Simulation summary

PET-OMAD-S (machine-learned potential) predicts that InCu2Mg3 (P4/mmm) has a heat of formation of -0.08 eV/atom.

PET-OMat-S (machine-learned potential) predicts that In4GeS3 (I4/mmm) (+1% uniaxial strain along [100]) has a lowest optical phonon frequency at Γ (imaginary shown as negative) of 30.42 cm-1.

r²SCAN predicts that In2STeSe (Cc) has an average electronic part of the relative permittivity of 6.839 and an orientationally averaged refractive index in the long-wavelength limit of 2.615.

HSE predicts that InScGaAl2N5 (Cm) has a computed energy band gap of 3.21 eV.

r²SCAN gives wurtzite-derived Mg2PN3 (uniaxial strain ∥ [001]: -1%) an a of 9.744 Å, a unit-cell parameter b of 5.671 Å, a unit cell dimension c of 4.660 Å, a mass density of 3.136 g/cm3, an average nearest-neighbour interatomic distance of 1.781 Å and a shortest P–X distance (X in the first shell) of 1.619 Å. Measurements on Mg2PN3 (Cmc21) find a = 9.759, b = 5.635, c = 4.743 Å (diffraction, on the paper's own axes).

GGA-PBEsol gives Fe2LaC2 (I4/mmm) (under biaxial strain of +1.5% in the (001) plane) a computed energy band gap of 0.00 eV.

PET-OMat-S (machine-learned potential) gives Ga2InAlN2As2 (Pm) a Hill shear modulus of 48.87 GPa, a modulus of elasticity (Hill average) of 124.3 GPa, a maximum phonon frequency at Γ (simulation cell) of 552.4 cm-1, an InGaNAs–AlGaNAs mixing energy (Pmc21 endmembers as reference) of 25.93 meV/atom, a polycrystalline Poisson's ratio ν (Hill average) of 0.272 and an empirically predicted hardness HV of 7.379 GPa.

r²SCAN gives ordered GaP0.6As0.4 (Imm2) a mass density of 4.636 g/cm3, an average nearest-neighbour interatomic distance of 2.378 Å, an a of 3.915 Å, a unit-cell parameter b of 19.56 Å, a unit cell dimension c of 5.532 Å and an average distance from the Ga site to its 4 nearest neighbors of 2.397 Å.

PET-OMat-S (machine-learned potential) gives Sn2AuSrSi (I4mm) a Hill shear modulus of 15.44 GPa, a modulus of elasticity (Hill average) of 42.50 GPa, a stiffness matrix element C11 of 71.41 GPa, a stiffness matrix element C12 of 63.14 GPa, a stiffness matrix element C13 of 39.00 GPa and a stiffness matrix element C33 of 89.27 GPa.

GGA-PBEsol predicts that AlGa3In2P6 (Pmm2) (remark: doubtful) has a static k value of 12.9.

r2SCAN0 predicts that AgYSeS (Cm) has a computed energy band gap of 3.72 eV.

HSE predicts that ZnPdLa2O6 (R-3) has a heat of formation of -2.28 eV/atom.

GGA-PBEsol predicts that SnCo2Ge2 (P-3m1) (remark: without LO-TO splitting) has a highest-frequency Γ mode without LO–TO splitting of 318 cm-1.

PET-OMat-S (machine-learned potential) predicts that Zn2CdHgSe4 (Pmm2) (remark: without LO-TO splitting) has a highest-frequency Γ mode without LO–TO splitting of 204 cm-1.

r²SCAN predicts that AlAgZr2 (P4/mmm) (uniaxial strain ∥ [110]: +1.5%) has a cell volume per atom of 19.5 Å3/atom.

LDA predicts that Ga3InNAs3 (Pm) has a mean density of states in a window of roughly ±0.2 eV centred on EF of 0.061 states/eV per atom.

PET-OMat-S (machine-learned potential) gives Al4RhW3 (Cmmm) a lowest optical phonon frequency at Γ (imaginary shown as negative) of 59.85 cm-1.

PBEsol+DMFT gives MnB2 (P63/mmc) a computed energy band gap of 0.00 eV. When MnB2 (P6/mmm) is measured, the band gap is 0 eV (a metal, no gap).

r2SCAN+SOC gives Ba2PtCuSb2 (Amm2) a computed energy band gap of 0.00 eV.

MACE-MPA-0 (machine-learned potential) predicts that ZnAg2SiS4 (Pc) (ε = -3% along [001], all other strain components zero) (remark: without LO-TO splitting) has a highest-frequency Γ mode without LO–TO splitting of 502 cm-1.

HSE predicts that AgCuScNaCl6 (R3) has a maximum phonon frequency at Γ (simulation cell) of 299.7 cm-1.

CAM-B3LYP predicts that Zn2CdMgSe3S (Cm) has a bulk elastic modulus of 60 GPa.

r²SCAN predicts that Sn (P-62m) has a mean density of states in a window of roughly ±0.2 eV centred on EF of 0.559 states/eV per atom.

PET-MAD-S 1.6 (machine-learned potential) gives Al3Ga3B2P8 (R3m) a cell volume per atom of 18.1 Å3/atom.